Task: estimate the DFT-PBEsol result for the (110) surface plane of tetragonal Zr2CN (P4/mmm, No. 123) (4.6 Å film).
Answer: workfunction 2.54 eV

Task: estimate the DFT-PBE result for a neutral Zr vacancy in C15 ZrMo2 (Fd-3m) (24-atom cell).
Answer: density of states within about 0.4 eV of the Fermi energy 0.862 states/eV per atom

Task: estimate the PET-OMAD-S (machine-learned potential) result for InBNSb (P3m1).
Answer: modulus of rigidity (Hill average) 41.71 GPa, E_Hill 109.2 GPa, stiffness matrix element C11 171.7 GPa, stiffness matrix element C12 66.03 GPa, stiffness matrix element C13 42.31 GPa and stiffness matrix element C33 217.8 GPa

Task: estimate the PBEsol+D3 result for a thin film exposing the (111) face of indium metal (In) (about 10 Å thick, with Mg for the outermost In).
Answer: workfunction 4.06 eV

Task: estimate the DFT-r2SCAN result for the (11-20) surface plane of trigonal ordered Mg0.25Cd0.25Zn0.5S (P3m1, No. 156) (5.9 Å film).
Answer: electron affinity (EA) 3.29 eV

Q: What does DFT-r2SCAN give for a neutral Ga interstitial in Y2CoGa8 (P4/mmm) (33-atom cell)?
A: The density of states within about 0.4 eV of the Fermi energy is 0.346 states/eV per atom.

Q: What does DFT-PBEsol give for monoclinic SnMgO2 (P21/m, No. 11)?
A: The lattice parameter along the a axis is 4.979 Å, the b lattice parameter is 3.516 Å, the unit-cell edge length c is 7.459 Å, the theoretical density is 4.571 g/cm3, the ⟨dNN⟩ is 2.035 Å and the β angle of the conventional unit cell is 103.1 degrees.

Q: What does DFT (LDA) give for a 2D sheet of orthorhombic germanium(II) sulfide (Pnma, No. 62) (3 layers)?
A: The conduction-band effective mass is 0.47 m0.

Task: estimate the DFT-PBE result for a Mn atom occupying an Ag lattice site (Mn_Ag) in rock salt silver monochloride (1 in 16).
Answer: lattice parameter along the a axis 5.638 Å, mean dopant-site bond length (CN = 6) 2.562 Å and volumetric strain based on volume per atom 1.717 %

Measurements on BaO (Fm-3m) find an ionisation energy of 5 eV (photoemission threshold).
Q: What does AM05 give for the (110) surface plane of NaCl-type baria (7.8 Å film)?
A: The ionization potential (IP) is 2.08 eV.

In the lab, bulk InTe (I4/mcm) shows a band gap of 0.22 eV (polycrystal, optical absorption).
Q: What does DFT-HSE06 give for the (010) surface plane of monoclinic indium(II) telluride (InTe) (C2/m, No. 12) (4.4 Å film)?
A: The computed minimum direct band gap is 1.493 eV.

Q: What does PBE+D3(BJ) give for a 2D sheet of orthorhombic ordered WS1.5Se0.5 (Pmn21, No. 31) (1 layer)?
A: The cleavage energy is 0.56 J/m2.

Q: What does DFT-PBE give for monoclinic ordered GaP0.5As0.5 (Cm, No. 8)?
A: The heat of formation is -0.39 eV/atom.

Task: estimate the DFT-PBEsol result for a neutral Mo-on-W antisite in WMo3N4 (P-3m1) (32-atom cell, from the pure elements).
Answer: E_form -0.57 eV

When In2O3 (R-3c) is measured, the optical gap is 3.7 eV (corundum (α)).
Q: What does GW (G0W0 from PBE) give for corundum-type indium sesquioxide?
A: The computed band gap is 2.04 eV.

Q: What does PBE+D3(BJ) give for a 2D sheet of vulcanite (cupric telluride) (2 layers)?
A: The cleavage energy is 0.59 J/m2.

Task: estimate the DFT-r2SCAN result for a Pb atom occupying an Al lattice site (Pb_Al) (next to 1 As and 3 Sb) in trigonal BiAl3AsSb (P3m1, No. 156) (1 in 12).
Answer: substitutional energy 1.55 eV

Task: estimate the r²SCAN+rVV10 result for monoclinic MoReTa2S8 (Cm, No. 8) (remark: doubtful: it includes the strain energy of another functional's geometry).
Answer: heat of formation -1.11 eV/atom

Task: estimate the DFT (LDA) result for cubic RbAsO3 (Pm-3m, No. 221).
Answer: Poisson's ratio (Voigt–Reuss–Hill average) 0.145, speed of sound (longitudinal, polycrystalline) 6.968 km/s, aggregate shear-wave velocity VS 4.488 km/s and Debye temperature derived from elastic moduli 650.0 K

Task: estimate the HSE06@PBE result for monoclinic Pb4MgSe3Te2 (Cm, No. 8).
Answer: computed band gap 1.23 eV

Task: estimate the PW91 result for the (11-20) surface plane of hexagonal YSeH (P-6m2, No. 187) (7.6 Å film).
Answer: electron affinity (EA) 3.31 eV

Q: What does DFT-PBEsol give for CsRbAg4I6 (Amm2)?
A: The mean atomic volume is 37.9 Å³ per atom.

Task: estimate the RPBE result for ScGa3In2N6 (Pm) (remark: doubtful: it includes the strain energy of another functional's geometry).
Answer: excess enthalpy over a mechanical mixture of P21/m Sc2InN3 and P21/m Ga2InN3 49.41 meV per atom

Task: estimate the PBE+D3(BJ) result for a 2D sheet of rhombohedral ordered GaSe0.5S0.5 (R3m, No. 160) (2 layers) (remark: doubtful).
Answer: electron affinity (EA) 3.76 eV

Task: estimate the DFT-r2SCAN result for a neutral N vacancy (V_N) in WC-type niobium(III) nitride (36-atom cell, Nb-rich).
Answer: E_form 2.12 eV

Q: What does AM05 give for the (111) surface plane of L12 Ni3Pd (4.2 Å film) (remark: doubtful: it includes the strain energy of another functional's geometry)?
A: The E_surf is 2.28 J/m2.

Q: What does DFT-PBEsol give for the (110) surface plane of tetragonal CuNi (P4/nmm, No. 129) (5.3 Å film)?
A: The density of states within about 0.2 eV of the Fermi energy is 1.297 states/eV per atom, the DOS spin polarization near EF is -66.82 % and the largest atomic spin magnetic moment is 0.564 μB.

Q: What does SevenNet-0+D3(BJ) (machine-learned potential) give for Sc4Zr3O12 (R-3)?
A: The modulus of rigidity (Hill average) is 78.14 GPa, the E_Hill is 203.4 GPa, the stiffness matrix element C11 is 313.3 GPa, the stiffness matrix element C12 is 155.7 GPa, the stiffness matrix element C13 is 128.2 GPa and the stiffness matrix element C33 is 175.7 GPa.

Measurements on TaS2 (hexagonal) find a formation enthalpy of -354 kJ/mol (298 K).
Q: What does rev-vdW-DF2 give for 1T-tantalum disulphide (P-3m1, No. 164)?
A: The heat of formation is -1.18 eV/atom.

Task: estimate the DFT-PBEsol result for the (100) surface of V2RuCoGe2 (Pmn21) (7.6 Å film).
Answer: workfunction 4.67 eV

Q: What does DFT-PBEsol give for the (010) surface of CuGaSSe (Cc) (11.5 Å film)?
A: The ⟨dNN⟩ is 2.290 Å, the film thickness (nucleus to nucleus) is 10.25 Å and the closest atom–atom distance is 2.194 Å.

Task: estimate the DFT-PBE result for the (110) surface of FeCo4 (I4/mmm) (3.5 Å film).
Answer: workfunction 4.52 eV